[DFT-r2SCAN] TaCuO₃ (R3̄c): theoretical E_gap = 0.9 eV [experiment: band gap 2.23 eV (powder, diffuse reflectance)]